Calculated properties

compound  symmetry  system  functional  remark  result  expt.
Cl  #64  +1.5% uniaxial strain along [100]  HSE06+D3  -  E_strain -0.003 meV atom⁻¹; σ_uniaxial (tensile > 0) 0.102 GPa  -
MgSnSeTe  P63mc  -  hybrid DFT (HSE06)  -  calculated minimum direct band gap 1.728 eV; directional harmonic mean hole mass ⟨1/mh*⟩⁻¹ 0.436 m_e  -
Ti7Ni6  #166  -0.75% biaxial strain in the (0001) plane  DFT (r2SCAN)  -  density of states within about 0.4 eV of the Fermi energy 1.136 states/eV per atom; E_strain 1.318 meV atom⁻¹; average in-plane stress (tensile positive) -2.333 GPa  -
PbSnO3  R-3  +3% uniaxial strain along [1-100]  hybrid DFT (HSE06)  -  calculated energy gap 4.04 eV  unstrained PbSnO3 (Fd-3m): band gap = 2.8 eV (powder, UV-vis diffuse reflectance)
Ca2YSe3  #164  on the lattice of Ca2YS3  hybrid DFT (HSE06)  -  calculated energy gap 0.00 eV  -
Mo2CrTaN4  P-3m1  on the lattice of Mo2CrRuN4  TM  -  density of states within about 0.2 eV of the Fermi energy 0.452 states/eV per atom  -
SrBiF5  #71  -  hybrid DFT (HSE06)  -  V/N 21.4 Å³ per atom  -
Pt7Ni5  #25  +1% biaxial strain in the (010) plane  DFT (r2SCAN)  -  density of states within about 0.4 eV of the Fermi energy 0.807 states/eV per atom; spin polarization near EF -38.68 %; largest on-site spin moment 1.085 Bohr magnetons; E_strain 3.239 meV atom⁻¹; average in-plane stress (tensile positive) 3.861 GPa  -
C8H16N2O8S2  #2  at 6 GPa  rVV10  doubtful: the cell isn't fully relaxed  V/N 7.7 Å³ per atom  C8H16N2O8S2 (P-1) at ambient pressure: volume = 9.32 Å³/atom (295 K, diffraction)
CaFeOTe  #11  -1% biaxial strain in the (001) plane  B3PW91  -  calculated energy gap 2.85 eV  -
Y3Sc3AsSe5  Cm  -  DFT (PBEsol)  -  density of states within about 0.4 eV of the Fermi energy 0.492 states/eV per atom  -
In4AlN4Sb  #160  -  r2SCAN+rVV10  -  density of states within about 0.2 eV of the Fermi energy 0.131 states/eV per atom  -
NbW2S5Te  #8  -  vdW-DF  -  density of states within about 0.2 eV of the Fermi energy 0.359 states/eV per atom  -
NiAgPd2Au2  #156  -  DFT (r2SCAN)  -  net magnetic moment μ 0.15 μ_B/atom  -
KBe2F5  C2  +0.5% uniaxial strain along [001]  HSE06+BSE  -  lowest direct exciton binding energy 2.102 eV; EX (lowest bright state) 7.375 eV; refractive index n at 589 nm with electron-hole interaction 1.377  -
YNi5Al2  #139  -  DFT (PBEsol)  -  V/N 12.8 Å³ per atom  -
RuCo4Ag3  Pmmm  on the lattice of RuCo4Ni3  DFT (PBEsol)  -  net magnetic moment μ 0.68 μ_B/atom  -
PtSnSe3  P-1  P-1 order  r2SCAN+rVV10  -  V/N 23.5 Å³ per atom  -
C10O10Mn2  #15  -  r2SCAN+rVV10  -  avg. NN distance at the Mn site (5 neighbors) 1.826 angstrom  -
MoGa12  #204  -  BEEF-vdW  -  E_f -0.03 eV/atom  -
CaPdPO6  #149  -3.6% biaxial strain in the (0001) plane, other dimensions held  TM  doubtful: the average over energy may be far from the value at the Fermi level itself, and can even change the other way  density of states within about 0.2 eV of the Fermi energy 0.663 states/eV per atom  -
Na2PbGe2Te4  C2/m  -  SevenNet-0 (machine-learned potential)  -  V/N 30.3 Å³ per atom  -
MgHgGe2P4  I-4  +1.2% uniaxial strain along [001]  DFT (PBEsol)  -  threshold energy for strong absorption (10 per micrometer) 1.775 eV; R(589 nm) 45.60 %; optical constant n at 589 nm 4.476; Im(ñ) at 589 nm 1.711; optical constant n at 193 nm 1.449; Im(ñ) at 193 nm 2.415  -
Cd2Hg4S3Se3  #156  -  DFT (r2SCAN)  -  bulk modulus B 54 GPa  -
LuF3  #59  -  DFT (PBEsol)  doubtful  directional harmonic mean hole mass ⟨1/mh*⟩⁻¹ 1.944 m_e  -
TiMn2Ga  #123  -  TM  doubtful  density of states within about 0.2 eV of the Fermi energy 0.453 states/eV per atom; mean carrier speed at the Fermi energy 2.685 10⁵ m/s; spin polarization near EF -49.07 %; largest on-site spin moment 1.858 Bohr magnetons  -
PdCl2  Pa-3  -  HISS  -  calculated energy gap 0.00 eV  -
TiVO4  I41md  +2% uniaxial strain along [100], other dimensions held  hybrid DFT (HSE06)  -  net magnetic moment μ 0.17 μ_B/atom  -
NbCrMo2C2N2  #164  -  optPBE-vdW  -  density of states within about 0.4 eV of the Fermi energy 0.428 states/eV per atom  -
AgBaCoH6  #216  on the lattice of NaBaCoH6  hybrid DFT (HSE06)  -  calculated minimum direct band gap 4.428 eV  -
Ge3SeTe2  #59  +1.2% uniaxial strain along [100]  hybrid DFT (HSE06)  -  calculated minimum direct band gap 0.731 eV  -
C10Br8N2  #14  -  SevenNet-0+D3(BJ) (machine-learned potential)  -  E_f 0.30 eV/atom  -